* α-BaSnP2O8: PBEsol volume 14.1 Å^3/atom [lab value: volume = 14.13 Å³/atom (293 K, diffraction)]
* HfTa2Nb2N5 [No. 38]: PET-OMat-S (machine-learned potential) volume 11.1 Å^3/atom
* ZnSe (zinc monoselenide) [No. 160]: PBEsol volume 22.4 Å^3/atom [lab value: ZnSe (F-43m): volume = 22.76 Å³/atom (diffraction)]
* LiPb2ReO6 [No. 225]: PBE volume 12.8 Å^3/atom
* Hf2ZrTiSe8 [No. 164]: rev-vdW-DF2 volume 24.2 Å^3/atom
* CaFCl [No. 194]: PBE volume 18.7 Å^3/atom [lab value: CaFCl (P4/nmm): volume = 17.23 Å³/atom (diffraction)]
* Y2Cl3Br3 [No. 6]: PBEsol volume 27.9 Å^3/atom
* CrMoN2 [No. 194]: PBE volume 9.1 Å^3/atom
* WMn3Zn4 [No. 123]: PET-OMat-S (machine-learned potential) volume 14.1 Å^3/atom
* θ-CuGa2 [No. 123], +1.5% isotropic strain within the (001) plane: PBEsol volume 15.4 Å^3/atom [lab value: unstrained CuGa2 (P4/mmm): volume = 15.59 Å³/atom (diffraction)]
* BiSbSe2Br2 [No. 11]: PBE+D3 volume 30.6 Å^3/atom
* CuZnO2 [No. 166], under 12 GPa: PBEsol volume 9.0 Å^3/atom
* LaAs2FeO6 [No. 160]: PET-OMat-S (machine-learned potential) volume 17.3 Å^3/atom
* Sr2TiNbO6 [P4/mmm], -1.6% uniaxial strain along [001]: MACE-MPA-0 (machine-learned potential) volume 12.9 Å^3/atom
* In2GaAs2P5 [No. 160]: PET-OMat-S (machine-learned potential) volume 24.0 Å^3/atom
* ZrTaC2 [No. 25], +1% isotropic strain within the (010) plane: PBE volume 12.8 Å^3/atom
* Mg5ZnO6 [Cmmm]: PBE volume 9.8 Å^3/atom
* GdAgGe [P-62m]: PBEsol volume 20.3 Å^3/atom [lab value: volume = 20.92 Å³/atom (diffraction)]
* Hf2Ti3SiCN3 [No. 44]: PBEsol volume 12.6 Å^3/atom
* HfNbN2 [No. 187]: PBEsol volume 10.9 Å^3/atom
* InGa2N3 [I-4m2], -1% biaxial strain in the (001) plane: GFN1-xTB (tight binding) volume 14.1 Å^3/atom
* Ge3SiO8 [No. 10], +1% isotropic strain within the (100) plane: PBE volume 9.4 Å^3/atom
* SnGe3Te4 [No. 65]: MACE-MPA-0 (machine-learned potential) volume 28.4 Å^3/atom
* HfSeTe [No. 186]: r2SCAN+rVV10 volume 28.2 Å^3/atom
* Bi4Ti3O12 [I4/mmm], started as I4/mmm: SevenNet-l3i5 (machine-learned potential) volume 12.9 Å^3/atom [lab value: Bi4Ti3O12 (Fmmm): volume = 12.97 Å³/atom (diffraction)]
* Mg2ZnO3 [No. 164]: revPBE+D3(BJ) volume 9.5 Å^3/atom
* SiSn [No. 160]: PBEsol volume 26.9 Å^3/atom
* rock-salt chromium(III) nitride: r2SCAN (remark: not the ground state; doubtful) volume 9.2 Å^3/atom [lab value: volume = 8.92 Å³/atom (diffraction)]
* Ga12PbSn [No. 123], under 6 GPa: MACE-MPA-0 (machine-learned potential) volume 27.7 Å^3/atom
* GeZr2O6 [No. 5], +0.5% [001] uniaxial strain: PBE volume 21.5 Å^3/atom
* WMo2Si6 [No. 21]: PBE volume 13.6 Å^3/atom
* PtAgCu4 [No. 6], +0.5% isotropic strain within the (001) plane: PBEsol volume 13.0 Å^3/atom